Calculated properties

- PdAu2TiO6 (space group P-1): rev-vdW-DF2 magnetization M 0.00 μB/atom
- HfPtSn (space group F-43m): DFT-r2SCAN cell volume per atom 21.3 Å3/atom [observed: volume 20.94 Å³/atom (diffraction)]